Simulation summary

Task: estimate the DFT (PBEsol) result for rock-salt titanium monocarbide (Fm-3m) (pressure: 3 GPa) (remark: without LO-TO splitting).
Answer: highest-frequency Γ mode without LO–TO splitting 551 1/cm

Q: What does DFT (PBEsol) give for HfTaNb<sub>2</sub>N<sub>4</sub> (P-6m2) (remark: without LO-TO splitting)?
A: The highest-frequency Γ mode without LO–TO splitting is 656 1/cm.

Task: estimate the r2SCAN meta-GGA result for cubic lanthanum dihydride (ε<sub>biax</sub> = +1% in the (001) plane) (remark: without LO-TO splitting).
Answer: highest-frequency Γ mode without LO–TO splitting 953 1/cm

Task: estimate the DFT (PBEsol) result for TiWTaAl (F-43m) (remark: without LO-TO splitting).
Answer: highest-frequency Γ mode without LO–TO splitting 321 1/cm

Q: What does DFT (PBEsol) give for AlBP<sub>2</sub> (P-4m2) (pressure: 5 GPa) (remark: without LO-TO splitting)?
A: The highest-frequency Γ mode without LO–TO splitting is 692 1/cm.

Task: estimate the DFT (PBEsol) result for CsCl-type MgAg (remark: without LO-TO splitting).
Answer: highest-frequency Γ mode without LO–TO splitting 211 1/cm

Task: estimate the SevenNet-0 (machine-learned potential) result for Ta<sub>2</sub>VCN<sub>2</sub> (P3m1) (remark: without LO-TO splitting).
Answer: highest-frequency Γ mode without LO–TO splitting 591 1/cm

Q: What does PET-MAD-S 1.6 (machine-learned potential) give for Ti<sub>2</sub>NbVN<sub>4</sub> (Cmmm) (remark: without LO-TO splitting)?
A: The highest-frequency Γ mode without LO–TO splitting is 596 1/cm.

Task: estimate the DFT (PBEsol) result for TiSnC<sub>2</sub> (P-4m2) (remark: without LO-TO splitting).
Answer: highest-frequency Γ mode without LO–TO splitting 652 1/cm

Task: estimate the MS2 result for Cs2PtC2 (P-3m1) (remark: without LO-TO splitting).
Answer: highest-frequency Γ mode without LO–TO splitting 1834 1/cm
As measured, Cs2PtC2 (P-3m1) has a highest zone-centre phonon of 1835 cm⁻¹ (powder, Raman).

Q: What does DFT (PBE) give for rock-salt lithium fluoride (remark: without LO-TO splitting)?
A: The highest-frequency Γ mode without LO–TO splitting is 283 1/cm.
Experiment gives it a highest zone-centre phonon of 305.2 cm⁻¹.

Q: What does r2SCAN meta-GGA give for AlB2-type yttrium diboride (P6/mmm) (ε<sub>biax</sub> = -1.5% in the (10-10) plane) (remark: without LO-TO splitting)?
A: The highest-frequency Γ mode without LO–TO splitting is 667 1/cm.

Task: estimate the PET-OMAD-S (machine-learned potential) result for rock-salt ScAs (Fm-3m) (at 10 GPa) (remark: without LO-TO splitting).
Answer: highest-frequency Γ mode without LO–TO splitting 287 1/cm

Task: estimate the DFT (PBEsol) result for TiCuIrAl (F-43m) (remark: without LO-TO splitting).
Answer: highest-frequency Γ mode without LO–TO splitting 306 1/cm

Q: What does PET-OMat-S (machine-learned potential) give for Ga<sub>2</sub>AlAs<sub>3</sub> (I-4m2) (using the Ga<sub>2</sub>AlP<sub>3</sub> cell parameters) (remark: without LO-TO splitting)?
A: The highest-frequency Γ mode without LO–TO splitting is 416 1/cm.

Task: estimate the LAK result for zinc-blende AlAs (F-43m) (+1.5% uniaxial strain along [001]) (remark: without LO-TO splitting).
Answer: highest-frequency Γ mode without LO–TO splitting 361 1/cm
When unstrained AlAs (zinc blende, F-43m) is measured, the highest zone-centre phonon is 363 cm⁻¹ (Raman).

Task: estimate the PET-OMat-S+D3(BJ) (machine-learned potential) result for YInN<sub>2</sub> (R-3m) (remark: without LO-TO splitting).
Answer: highest-frequency Γ mode without LO–TO splitting 572 1/cm

Q: What does PET-OMat-S (machine-learned potential) give for TaNbAl<sub>2</sub> (Fm-3m) (remark: without LO-TO splitting)?
A: The highest-frequency Γ mode without LO–TO splitting is 291 1/cm.

Q: What does PET-OMat-S (machine-learned potential) give for rock-salt yttrium monosulfide (Fm-3m) (remark: without LO-TO splitting)?
A: The highest-frequency Γ mode without LO–TO splitting is 282 1/cm.

Q: What does PET-OMat-S (machine-learned potential) give for MoAl2 (P6/mmm) (remark: without LO-TO splitting)?
A: The highest-frequency Γ mode without LO–TO splitting is 408 1/cm.

Q: What does DFT (PBEsol) give for SbCuS<sub>2</sub> (P3m1) (remark: without LO-TO splitting)?
A: The highest-frequency Γ mode without LO–TO splitting is 323 1/cm.
When SbCuS2 (orthorhombic chalcostibite, Pnma) is measured, the highest zone-centre phonon is 332 cm⁻¹ (film, Raman spectroscopy).

Task: estimate the DFT (PBEsol) result for CaF2 (Fm-3m) (-2% biaxial strain in the (001) plane) (remark: without LO-TO splitting).
Answer: highest-frequency Γ mode without LO–TO splitting 343 1/cm
As measured, unstrained CaF2 (fluorite, Fm-3m) has a highest zone-centre phonon of 320 cm⁻¹ (Raman spectroscopy).

Task: estimate the PET-OMAD-S (machine-learned potential) result for Sb2GaP2As (I-4m2) (remark: without LO-TO splitting).
Answer: highest-frequency Γ mode without LO–TO splitting 332 1/cm

Task: estimate the PBE+D3(BJ) result for InAl3Sb2As2 (P-4m2) (remark: without LO-TO splitting).
Answer: highest-frequency Γ mode without LO–TO splitting 352 1/cm